At the r2SCAN meta-GGA level, As6Co4K3W2 (space group Immm) shows a volume of 20.8 Å³/atom. At the HSE06 hybrid DFT level, F16PdSb2Zn (space group P-1) shows a calculated least direct gap of 3.90 eV. At the RPBE level, a (151)-oriented PPd8 surface (space group Cmmm) shows an adsorption energy of O by RPBE of 0.82 eV, an adsorption energy of S by RPBE of -1.30 eV and an adsorption energy of O less that of S by RPBE of 2.12 eV. As measured, BaZnO2 (P3121) has a volume of 17.00 Å³/atom (diffraction). According to r2SCAN meta-GGA, BaZnO2 (barium zincate) (space group Pnma) has a volume of 15.8 Å³/atom.